Calculated properties

As measured, LiAlO2 (P41212) has a formation enthalpy of -1188 kJ/mol, or -3.079 eV/atom (298.15 K, isoperibol solution calorimetry). When alpha-LiAlO2 in R-3m is calculated with TM (remark: doubtful: it includes the strain energy of another functional's geometry), the ΔH_f is -2.84 eV atom⁻¹.

We ran PBEsol+D3 on SnSTe in I2₁2₁2₁, orthorhombic (uniaxial strain ε = -1% along [100]) (remark: doubtful: it relaxed to a cell whose proportions differ from the given one's by over 8%) and found that its atomic volume is 30.8 Å3/atom.

When tantalum titanium nitride (TaTiN₂) in Cmc2₁, orthorhombic is calculated with HSEsol, the atomic volume is 9.9 Å3/atom.

We ran r²SCAN on intermetallic LaCu₄In₂ in I4/mmm, tetragonal (in the unit cell of LaPd₄In₂) and found that its density of states N(E) averaged over approximately E_F ± 0.2 eV is 0.369 states/eV per atom.

When Ga7P4As3 in R3m is calculated with PBEsol, the single-crystal elastic constant C13 is 36.51 GPa, the single-crystal elastic constant C33 is 160.8 GPa, the single-crystal elastic constant C44 is 43.04 GPa, the Poisson's ratio (Voigt–Reuss–Hill average) is 0.241, the empirically estimated Vickers hardness is 7.340 GPa and the longitudinal acoustic velocity (polycrystalline average) is 5.514 km/s.

We ran r2SCAN+rVV10 on intermetallic SrNiAuZn₂ in Cmcm, orthorhombic and found that its atomic volume is 19.0 Å3/atom.

When barium gallium silicide (BaGa₂Si₂) in P3̄m1, trigonal (in the unit cell of BaAl₂Si₂) is calculated with PBEsol, the mean nearest-neighbour distance is 2.660 Å and the average distance from the Ga site to its 4 nearest neighbors is 2.538 Å.

When ordered Cd₀.₅Hg₀.₅S in P3m1, trigonal is calculated with PBEsol (remark: doubtful), the average lattice thermal conductivity at 300 K is 2.370 W/mK, the κ_L perpendicular to c at 300 K is 2.598 W/mK, the κ_L,c(300 K) is 1.914 W/mK and the lattice thermal conductivity (κ_xx + κ_yy + κ_zz)/3 at 300 K with one isotope per element is 2.403 W/mK.

When MgGa2 (P63/mmc) is measured, the volume is 19.01 Å³/atom (diffraction). When intermetallic MgGa₂ in R3̄m, rhombohedral is calculated with HSE06, the atomic volume is 21.6 Å3/atom.

We ran r²SCAN on D03 Fe3Ga in Fm-3m (+2.25% shear strain between [001] and [110]) and found that its frequency of the lowest Γ-point optical mode (negative values denote imaginary frequencies) is 184.2 1/cm.

When intermetallic ScAu₅ in F4̄3m, cubic is calculated with r²SCAN (remark: without LO-TO splitting), the highest optical phonon frequency at Γ is 245 1/cm.

When unstrained Ba2N (R-3m) is measured, the band gap is 0 eV (metallic, no gap). We ran HSE06 on barium nitride (Ba₂N) in P4/nmm, tetragonal (in the unit cell of Ba₂O) and found that its calculated E_gap is 0.00 eV.

When PdO2 in R-3m (on the lattice of NiO2) is calculated with HSE06+D3, the calculated min. direct gap is 3.103 eV.

When hafnium zirconium titanium telluride (HfZrTiTe₆) in P3m1, trigonal is calculated with HSE12+SOC, the density of states N(E) averaged over approximately E_F ± 0.2 eV is 0.181 states/eV per atom.

When ordered InP₀.₅Sb₀.₅ in R3m, rhombohedral is calculated with LDA, the frequency of the lowest Γ-point optical mode (negative values denote imaginary frequencies) is 28.94 1/cm.

When Co4PtAl5 in P4/mmm (+2.25% shear strain between [110] and [001]) is calculated with HSE06, the calculated E_gap is 0.00 eV.

When strontium titanium antimonide (SrTiSb) in I4/mmm, tetragonal is calculated with PBEsol+SOC, the density of states N(E) averaged over approximately E_F ± 0.2 eV is 1.130 states/eV per atom.

We ran r²SCAN on CaCdAl8O14 in C2 (+1.5% uniaxial strain along [010]) and found that its static dielectric constant is 9.7.

We ran r²SCAN on chalcopyrite AgFeSe₂ and found that its calculated min. direct gap is 0.961 eV.

When intermetallic SrCaPtAl in R3m, rhombohedral is calculated with HSE06, the density of states N(E) averaged over approximately E_F ± 0.2 eV is 0.596 states/eV per atom and the mean magnitude of the group velocity on the Fermi surface is 5.531 10⁵ m/s.

We ran PET-OMat-S (machine-learned potential) on AcAg2BS4 in I222 (-3.6% uniaxial strain along [100]) (remark: without LO-TO splitting) and found that its highest optical phonon frequency at Γ is 624 1/cm.

We ran PBEsol on ruthenium iridium germanide (RuIrGe₂) in P4/mmm, tetragonal and found that its ΔH_f is -0.14 eV atom⁻¹.

We ran HSE06 on AlBN2 in Pmn21 and found that its calculated E_gap is 5.66 eV.

We ran r²SCAN on intermetallic CaHfNbIr₂ in I4̄m2, tetragonal (in the unit cell of CaTiNbIr₂) and found that its c-axis resistivity scaling figure of merit (ρ_0λ) is 15.43 10⁻¹⁶ Ω m².